Within HSE06 hybrid DFT, Pd3 W1 (I4/mmm) (under 5 GPa pressure) (remark: without LO-TO splitting) is found to have a highest phonon wavenumber at q = 0 (without LO–TO splitting) of 242 cm^-1. H2 K2 S1 Te1 (Cm) was studied in rev-vdW-DF2 (remark: doubtful: it includes the strain energy of another functional's geometry), where its ΔE_mix vs. P1 KHTe and P1 KHS equals 8.632 meV per atom. In the lab, unstrained Ba2 O5 W1 (Pnma) shows a band gap of 3.9 eV (powder, UV-vis diffuse reflectance). Ba2 O5 W1 (Pnma) ([100] axis strained by +3.6%, remaining dimensions unchanged) was studied in RS-DDH, where its theoretical Eg equals 5.04 eV. As measured, RuAl (Pm-3m) has a band gap of 0 eV (metallic, no gap). Within AM05, B2 ruthenium monoaluminide is found to have a theoretical Eg of 0.00 eV. Within DFT (PBEsol), TaTi2AlB (P4/mmm) is found to have a lowest optical phonon frequency at Γ (imaginary shown as negative) of 145.6 cm^-1. SnCu (R-3m) was studied in DFT (PBEsol), where its enthalpy of formation equals 0.12 eV/atom. Within optB86b-vdW, YNiHgSi2 (I-4m2) is found to have an enthalpy of formation of -0.41 eV/atom. C1 Ge2 Si5 (Cmm2) was studied in r2SCAN meta-GGA, where its mean atomic volume equals 18.0 Å3/atom. lanthanum trialuminide (Pmmn) was studied in PET-OMAD-S (machine-learned potential), where its mean atomic volume equals 21.1 Å3/atom. ordered In0.8Al0.2N (Imm2) was studied in DFT-LDA (remark: doubtful: the gap is so narrow that the bands may be crossed or inverted), where its theoretical Eg equals 0.09 eV. MgSiO3 (R3c) (at 4.5 GPa) was studied in r2SCAN meta-GGA, where its relative volume change equals -1.757 %. Within DFT (PBEsol), ordered Ga0.2Al0.8As (R3m) is found to have an orientationally averaged effective hole mass (harmonic average) of 0.195 m0, a VRH shear modulus G of 40.21 GPa, a Young's modulus (Voigt–Reuss–Hill average) of 101.6 GPa, a Poisson's ratio νH in the Hill approximation of 0.264 and an empirically predicted hardness HV of 6.072 GPa. AgAlGeSe2S2 (C2) was studied in DFT-LDA, where its mean atomic volume equals 22.0 Å3/atom. Hg1 Se1 Te3 Zn3 (Amm2) was studied in TASK, where its me* equals 0.16 m0. Hf1 Nb2 P4 W1 (Pmm2) was studied in DFT (PBEsol) (remark: without LO-TO splitting), where its highest phonon wavenumber at q = 0 (without LO–TO splitting) equals 411 cm^-1. AlGaP2Te6Se2 (P1) was studied in DFT (PBEsol), where its enthalpy of formation equals -0.08 eV/atom. Within r²SCAN+D3(BJ), Cs2AuBr (R-3m) (remark: doubtful: it includes the strain energy of another functional's geometry) is found to have an enthalpy of formation of -1.21 eV/atom. Within HSE06+BSE, Mg3Te2S (Cc) is found to have an index of refraction at 589 nm (excitons included) of 2.603. Cu1 O3 Ta1 (R-3c) was studied in N12, where its lowest optical phonon frequency at Γ (imaginary shown as negative) equals 32.98 cm^-1. Al1 Ga2 N4 Sc1 (P-4m2) (under biaxial strain of -3% in the (110) plane) was studied in r2SCAN meta-GGA, where its ε⊥ (normal to the (110) plane) equals 3.374 %. Within DFT (PBEsol), Cd5 Mg2 Te7 (R3m) is found to have an orientationally averaged effective hole mass (harmonic average) of 0.228 m0, a VRH shear modulus G of 13.32 GPa, a Young's modulus (Voigt–Reuss–Hill average) of 35.95 GPa, a C11 of 61.63 GPa and a C12 of 31.12 GPa. Cd1 H5 K1 Na2 (Immm) was studied in r²SCAN+D4, where its orientationally averaged effective hole mass (harmonic average) equals 0.502 m0. Measurements on unstrained Cu4 In1 Mn1 (P63mc) find an ordered moment of 4.5 μB (for Mn, at 22 K, by neutron diffraction). Within r²SCAN+rVV10, Cu4 In1 Mn1 (F-43m) (+3% axial strain in the [110] direction) is found to have a mean density of states in a window of roughly ±0.2 eV centred on EF of 0.318 states/eV per atom, a spin polarization ratio near the Fermi energy of 24.39 %, a max. atomic spin moment ms of 4.281 μ_B, a strain energy of 5.128 meV per atom and a σ (uniaxial, tension positive) of 4.161 GPa. Within rMS-RPBEl, Al3 Co1 Ni1 Ru1 (P4mm) is found to have an enthalpy of formation of -0.68 eV/atom.